Calculated properties

HSE06@PBE gives ordered Al0.25Ga0.75BNP (#187) (+1% (0001) biaxial strain) a theoretical minimum direct energy gap of 0.851 eV.
Experiment gives Cu2ZnSn(S0.25Se0.75)4 (alloy, kesterite, I-4) an optical gap of 1.1 eV (film, solar cell absorber, S/(S+Se) ratio by EDS, external quantum efficiency). HSE predicts that SnZnCu2SSe3 (#8) (biaxially strained by +3% in the (001) plane, cell otherwise fixed) has a theoretical minimum direct energy gap of 0.562 eV.
In experiments on BP (F-43m), the smallest direct gap is 4.25 eV (film, photo- and electroreflectance). PBE+D3(BJ) gives zinc-blende boron monophosphide a theoretical minimum direct energy gap of 3.427 eV.
Experiment gives CdSnO3 (ilmenite, R-3) at ambient pressure a band gap of 3.07 eV. HSE06@PBE predicts that ilmenite cadmium metastannate (#148) (P = 3 GPa) has a theoretical minimum direct energy gap of 2.920 eV.
In experiments on BN (hexagonal (h-BN), P63/mmc), the smallest direct gap is 6.45 eV (film, doped, 300 K, photocurrent excitation spectroscopy). GW (G0W0@PBE) predicts that BN (boron nitride) (#187) (biaxially strained by +3% in the (0001) plane, cell otherwise fixed) has a theoretical minimum direct energy gap of 5.772 eV.
DFT-LDA gives In2GeSiO7 (#8) (-2.25% (001) biaxial strain) a theoretical minimum direct energy gap of 2.622 eV.
r²SCAN gives a nanosheet of ordered Sn0.5Ge0.5S0.5Se1.5 a theoretical minimum direct energy gap of 0.702 eV.
GGA-PBE predicts that cesium gold silver chloride (CsAuAgCl3) (#40) (+2.4% (001) biaxial strain) has a theoretical minimum direct energy gap of 2.042 eV.
HSE06@PBE gives SD-Li2PNO2 (+2% (010) biaxial strain) a theoretical minimum direct energy gap of 7.232 eV.
Measurements on BaSrTi2O6 (alloy, Pm-3m) find a smallest direct gap of 3.96 eV (film, optical transmittance). HSE gives BaSrTi2O6 (Cm) a theoretical minimum direct energy gap of 3.717 eV.
HSE gives MgCdHgSe3 (P3m1) a theoretical minimum direct energy gap of 1.183 eV.
HSE06@PBE predicts that ordered In1.5Ga0.5O3 (#146) (biaxially strained by +1.5% in the (0001) plane, cell otherwise fixed) has a theoretical minimum direct energy gap of 2.811 eV.
PBE+D3(BJ) gives PtSnS2Se2 (#10) a theoretical minimum direct energy gap of 0.611 eV.
In the lab, InGaO3 (β-Ga2O3 type, C2/m) shows a band gap of 3.3 eV (approximate). GGA-PBEsol predicts that indium gallium oxide (InGaO3) (#155) has a theoretical minimum direct energy gap of 1.849 eV.
HSE06@PBE predicts that LaBiAl2O6 (R32) has a theoretical minimum direct energy gap of 4.071 eV.
B3LYP predicts that Cd5S4Se (I-4m2) has a theoretical minimum direct energy gap of 2.221 eV.
When Al0.5In0.5N (alloy, wurtzite, P63mc) is measured, the optical gap is 2.56 eV (film, sputtered on sapphire, degenerate n-type 10^20-10^21 cm-3, Burstein-Moss shifted). HSE06@PBE gives InAlN2 (Pmc21) (+2.4% biaxial strain in the (001) plane) a theoretical minimum direct energy gap of 2.230 eV.
As measured, In0.75Ga0.25P (P63mc) has a band gap of 1.6 eV (nanostructure, 10 K, photoluminescence assigned to band-to-band emission). GGA-PBEsol gives ordered In0.75Ga0.25P (#38) a theoretical minimum direct energy gap of 0.544 eV.
PBEsol+U gives MnSbO3 (#15) (AFM, alternating (100) planes) a theoretical minimum direct energy gap of 1.241 eV.
Experimentally, MoSe1.5Te0.5 (alloy, P63/mmc) has an optical gap of 1.42 eV (1 layer, photoluminescence peak). HSE06@PBE predicts that ordered MoSe1.5Te0.5 (#156) (biaxially strained by +1.6% in the (0001) plane, cell otherwise fixed) has a theoretical minimum direct energy gap of 1.439 eV.
GGA-PBE predicts that ordered Sc0.25In0.25Al0.5N (#6) has a theoretical minimum direct energy gap of 2.230 eV.
HSE06@PBE predicts that barium strontium tantalum oxide (Ba3SrTa2O9) (#164) has a theoretical minimum direct energy gap of 5.323 eV.
HSE06@PBE gives ordered LiTa0.5Nb0.5O3 (#146) (uniaxial ε_[0001] = -3%, ε_⊥ = 0) a theoretical minimum direct energy gap of 5.653 eV.
Experimentally, TiO2 (rutile, P42/mnm) at ambient pressure has a smallest direct gap of 3.2 eV. PBE0 predicts that rutile TiO2 (P42/mnm) (at 3 GPa) has a theoretical minimum direct energy gap of 4.093 eV.
GGA-PBEsol predicts that Cs2LiSbI6 (Fm-3m) (at 6 GPa) has a theoretical minimum direct energy gap of 2.216 eV.
In experiments on unstrained CoSbS (Pbca), the band gap is 0.69 eV (polycrystal, Arrhenius slope of the intrinsic resistivity above 700 K). GGA-PBE predicts that CoSbS (cobalt sulfoantimonide) (#198) (uniaxial ε_[001] = -1.5%, ε_⊥ = 0) has a theoretical minimum direct energy gap of 0.689 eV.
GGA-PBEsol predicts that ordered Cs0.5Li0.5HO (#6) (lattice parameters set to RbLiH2O2 values) has a theoretical minimum direct energy gap of 3.271 eV.
PBE+D3(BJ) gives ordered W0.75Mo0.25S0.5Se1.5 (#156) (+1.2% [11-20] uniaxial strain) a theoretical minimum direct energy gap of 1.140 eV.
DFT-LDA predicts that ordered PbZr0.5Ti0.5O3 (#38) (biaxially strained by -2.25% in the (001) plane, cell otherwise fixed) has a theoretical minimum direct energy gap of 2.150 eV.
GGA-PBEsol predicts that ordered Ga0.2Sc0.6Al0.2N (#8) has a theoretical minimum direct energy gap of 1.394 eV.
GGA-PBE predicts that KBiHf2O6 (Amm2) has a theoretical minimum direct energy gap of 3.902 eV.
HSE gives TiSiO4 (F-43m) a theoretical minimum direct energy gap of 6.055 eV.